Within DFT-PBE, wurtzite boron monophosphide in P6₃mc is found to have a mass per unit volume of 2.950 g/cc, a nearest-neighbor distance averaged over all atoms of 1.964 Å, a length of lattice vector a of 3.200 Å, a c lattice constant of 5.305 Å and an average of the 4 shortest interatomic distances from the B site of 1.970 Å. In the lab, BP (sphalerite, F-43m) shows a density of 2.89 g/cm³ (300 K, pycnometry).
Within optB88-vdW, BaZrAu4Al4 in P4mm (at 4 GPa) is found to have a density of states within about 0.2 eV of the Fermi energy of 0.512 states/eV per atom.
Within DFT (LDA), MoZn₃N₄ in P2₁ (remark: doubtful: it includes the strain energy of another functional's geometry) is found to have a ΔHf of -0.32 eV/atom.
wurtzite aluminium arsenide was studied in DFT-PBEsol, where its mean atomic volume equals 23.0 A^3/atom. As measured, AlAs (F-43m) has a volume of 22.67 Å³/atom (diffraction).
Within rev-vdW-DF2, GeSb₂S₂Te₂ in R3m (+3% biaxial strain in the (0001) plane) is found to have a strain energy of 12.09 meV/atom and an average in-plane stress (σxx + σyy)/2 (tensile > 0) of 2.340 GPa.
Within PET-MAD-S 1.6 (machine-learned potential), Cs₂SiCl₂F₄ in I4/mmm (-0.5% biaxial strain in the (110) plane) is found to have a strain energy of 0.080 meV/atom and an average in-plane stress (σxx + σyy)/2 (tensile > 0) of -0.094 GPa.
ordered ZnS₀.₂Se₀.₈ in R3m was studied in WC, where its hole conductivity effective mass (directional harmonic mean) equals 0.267 m₀.
Fe₂Na₂B₂O₇ in P3̄1c was studied in PBE+U, where its net magnetization equals 0.00 μ_B/atom.
AlPt₂Mn in Fm3̄m was studied in DFT-PBE, where its mean atomic volume equals 14.9 A^3/atom.
Within DFT-PBEsol, Cd₃SeTe₂ in I4̄m2 (at 4.5 GPa) is found to have a mean atomic volume of 29.6 A^3/atom.
ordered AlP₀.₅As₀.₅ in P4̄m2 was studied in HSE06@PBE, where its calculated VBM–CBM gap equals 1.94 eV.
Within DFT-HSE06, GaInPAs in P3m1 is found to have a calculated VBM–CBM gap of 0.89 eV.
Within DFT-PBEsol, SnSi₂O₆ in C2 (-1.6% biaxial strain in the (001) plane) is found to have a first-shell Si bond distance (max.) of 1.639 Å and a relative change in the (001) interplanar spacing of 0.669 %.
Within PW91, ordered Si₀.₅Ge₀.₃₇₅Sn₀.₁₂₅ in Pm (+1.5% biaxial strain in the (100) plane) is found to have a calculated VBM–CBM gap of 0.00 eV.
Within AM05, Al₂YLuO₆ in Imm2 is found to have an average electron effective mass of 0.78 m₀.
double perovskite InKCs₂F₆ (+3% shear strain between [110] and [001]) was studied in HSE06@PBE, where its calculated VBM–CBM gap equals 7.60 eV.
Within rVV10, ordered WSe₀.₅Te₁.₅ in P3m1 (+3.6% biaxial strain in the (0001) plane, other dimensions held) is found to have a lowest optical phonon frequency at Γ (imaginary shown as negative) of 17.36 cm⁻¹.
Within DFT-PBEsol, B₃AsSb₂ in P3m1 is found to have a Debye temperature from elastic wave velocities of 522.5 K.
Within SCAN, PbGe₉ in Imm2 is found to have a mean atomic volume of 24.5 A^3/atom.
HgCa₂Sb in Fm3̄m was studied in DFT-PBEsol, where its elastic modulus C44 equals 21.47 GPa, its isotropic Poisson ratio (VRH) equals 0.348, its speed of sound (longitudinal, polycrystalline) equals 3.081 km s⁻¹, its S-wave velocity of the polycrystalline material equals 1.487 km s⁻¹ and its Debye temperature from elastic wave velocities equals 166.0 K.
TiHfSr₂O₆ in Pmm2 was studied in LAK (remark: doubtful), where its hole conductivity effective mass (directional harmonic mean) equals 1.408 m₀.
W₃Nb in Pm3̄m was studied in DFT-PBE, where its ΔHf equals 0.48 eV/atom.
Within DFT (LDA), MnS (manganous sulfide) in P4/nmm (at 2 GPa) is found to have a density of states within about 0.2 eV of the Fermi energy of 0.848 states/eV per atom, a mean Fermi velocity ⟨vF⟩ of 2.534 10⁵ m/s, a spin polarization ratio near the Fermi energy of -22.70 % and a maximum spin magnetic moment on a single atom of 0.983 μB. As measured, MnS (α, Fm-3m) at ambient pressure has an ordered moment of 5 μB (for Mn, 4.2 K).
Within DFT-PBEsol, Zr₂SrBaO₆ in Amm2 (+0.5% biaxial strain in the (001) plane) is found to have a first-shell Zr bond distance (max.) of 2.117 Å and a relative change in the (001) interplanar spacing of -0.382 %.
Within DFT-PBEsol, NiPd₂PtGe₄ in Pm (-3% biaxial strain in the (001) plane) is found to have a density of states within about 0.2 eV of the Fermi energy of 0.340 states/eV per atom, a strain energy of 19.20 meV/atom and an average in-plane stress (σxx + σyy)/2 (tensile > 0) of -6.904 GPa.
FeCo2S4 in Fd-3m was studied in RPBE (remark: without LO-TO splitting), where its highest Γ-point phonon frequency equals 414 cm⁻¹.
MgZnW2O8 in P2 (+2% biaxial strain in the (001) plane) was studied in DFT-HSE06, where its calculated smallest direct gap equals 4.346 eV.
K₂S₃ (dipotassium trisulfide) in Cmc2₁ was studied in DFT-PBE, where its mean atomic volume equals 28.5 A^3/atom. Measurements on it find a volume of 27.08 Å³/atom (diffraction).
Within DFT (LDA), Ta4TeSe7 in P3m1 is found to have a ΔHf of -0.76 eV/atom.
WBaSb₂ in I4/mmm (on the lattice of BaCrSb2) was studied in DFT-r2SCAN (remark: doubtful), where its density of states within about 0.2 eV of the Fermi energy equals 0.354 states/eV per atom.
Within r2SCAN+rVV10, Ge₂Bi₂Te₅ in Cm is found to have a calculated smallest direct gap of 0.442 eV.
Within LDA (VWN), ordered W₀.₅Mo₀.₅N in P3m1 is found to have a density of states within about 0.2 eV of the Fermi energy of 0.676 states/eV per atom and a mean Fermi velocity ⟨vF⟩ of 3.542 10⁵ m/s.